First-principles data

BS [#164] by DFT-HSE06 -> formation energy from the elements -0.5 eV atom⁻¹
Cu3MgScS4 [P-43m] by DFT-r2SCAN -> formation energy from the elements -1.0 eV atom⁻¹
LaCo2Ge2 [I4/mmm] by DFT-r2SCAN -> formation energy from the elements -0.5 eV atom⁻¹
Mg$_4$SiN$_4$ [#215] by DFT-r2SCAN -> formation energy from the elements -0.4 eV atom⁻¹
Mg$_5$CdAs$_2$P$_2$ [#156] by r2SCAN+rVV10 -> formation energy from the elements -0.7 eV atom⁻¹
SrAl2ThO6 [I4/mmm] by DFT-r2SCAN -> formation energy from the elements -3.5 eV atom⁻¹
Ra2BiTaO6 [R3] by DFT-HSE06 -> formation energy from the elements -2.4 eV atom⁻¹
AcBeSi [#194] by DFT-r2SCAN -> formation energy from the elements -0.5 eV atom⁻¹
RbPrO$_2$ [#166] by DFT-r2SCAN -> formation energy from the elements -2.8 eV atom⁻¹
Nb$_2$OsIrSn$_2$ [#160] by DFT-r2SCAN -> formation energy from the elements -0.4 eV atom⁻¹
Gd$_7$Pd$_3$ [#186] by DFT-r2SCAN -> formation energy from the elements -0.5 eV atom⁻¹
CoPa$_2$O$_6$ [#164] by r2SCAN+U -> formation energy from the elements -3.3 eV atom⁻¹
K$_2$NaBiO$_4$ [#13] by DFT-PBE -> formation energy from the elements -1.3 eV atom⁻¹
Pt3Ga [Cmcm] by DFT-r2SCAN -> formation energy from the elements -0.4 eV atom⁻¹ [experimental value: Pt3Ga (Pm-3m): formation enthalpy -165 kJ/mol (powder, direct synthesis calorimetry at 1373 K)]
BiAlIrO$_6$ [#149] by DFT-r2SCAN -> formation energy from the elements -1.6 eV atom⁻¹
KCu$_4$Se$_3$ [#123] by r2SCAN+rVV10 -> formation energy from the elements -0.4 eV atom⁻¹